compound & symmetry & system & theory & remark & result & measured \\
\hline
tetragonal Y-Pt-Cu compound YPt$_{2}$Cu & P4/mmm, No. 123 & neutral Cu antisite on the Y site, 32-atom cell, μ$_{i}$ = μ$_{i}$(pure element) & r²SCAN+D3(BJ) & doubtful & formation energy 2.98 eV & - \\
tetragonal Hf-Pt-Ni-Zn compound HfPtNiZn & I-4m2, No. 119 & (100) slab, 5.9 Å slab & r²SCAN & - & average distance from each atom to its closest neighbor 2.623 angstrom; z$_{max}$ − z$_{min}$ of the slab's atomic positions 4.266 angstrom; shortest interatomic distance d$_{min}$ 2.520 angstrom & - \\
orthorhombic AgCu$_{2}$PS$_{4}$ & Pmn2$_{1}$, No. 31 & - & r²SCAN & - & cell parameter a 7.631 angstrom; cell length b 6.268 angstrom; unit-cell edge length c 6.176 angstrom & a = 7.632, b = 6.292, c = 6.176 Å (single crystal, 293 K, single-crystal X-ray diffraction, on the paper's own axes) \\
hexagonal Sc-Zn-In compound ScZnIn & P-62m, No. 189 & (10-10) slab, 19.7 Å slab & MS1 & - & electron work function 3.93 eV & - \\
Ni3C & P6322 & - & AM05 & - & density of states N(E) averaged over approximately E$_{F}$ ± 0.4 eV 0.694 states/eV per atom & - \\
TiCo2NiSi2 & Pmn21 & (100) surface, 3.6 Å film & HISS & - & calculated bandgap energy 0.26 eV & - \\
rhombohedral Pt$_{4}$As$_{7}$N & R3, No. 146 & - & PET-OMAD-S (machine-learned potential) & - & V/N 16.9 A^3/atom & - \\
Nb2WCN2 & P-6m2 & (11-20) slab, 7.3 Å film & HSE & doubtful: it includes the strain energy of another functional's geometry & surface energy γ 3.10 J m-2 & - \\